{"formula": "tetragonal ordered AlSb0.5P0.5", "sg": "P-4m2", "xc": "r2SCAN", "volume [Å³ per atom]": 24.7}
{"formula": "cubic HgCo2S4", "sg": "Fd-3m", "xc": "r2SCAN+rVV10", "volume [Å³ per atom]": 16.9}
{"formula": "tetragonal YPt3Ge", "sg": "P4mm", "xc": "r2SCAN", "volume [Å³ per atom]": 18.6}
{"formula": "Ga2GeS", "sg": "I-42d", "xc": "r2SCAN", "volume [Å³ per atom]": 22.1}
{"formula": "rhombohedral RhBO3", "sg": "R-3c", "xc": "r2SCAN", "volume [Å³ per atom]": 9.0}
{"formula": "cubic CaZrF6", "sg": "Fm-3m", "xc": "r2SCAN", "volume [Å³ per atom]": 19.4}
{"formula": "hexagonal NdRh3B2", "sg": "P6/mmm", "experiment": "volume = 13.33 Å³/atom (diffraction)", "xc": "r2SCAN", "volume [Å³ per atom]": 13.4}
{"formula": "orthorhombic VMn2PdP2", "sg": "Pmc2_1", "xc": "r2SCAN", "volume [Å³ per atom]": 13.7}
{"formula": "monoclinic Bi5Ir2O12", "sg": "C2/m", "xc": "PBEsol", "volume [Å³ per atom]": 14.3}
{"formula": "monoclinic Ti5N2", "sg": "C2/c", "xc": "r2SCAN", "volume [Å³ per atom]": 13.1}
{"formula": "orthorhombic Ba2PaBi3", "sg": "Fddd", "xc": "r2SCAN", "volume [Å³ per atom]": 40.2}
{"formula": "cubic TiV2O4", "sg": "Fd-3m", "xc": "HSE06", "volume [Å³ per atom]": 10.9}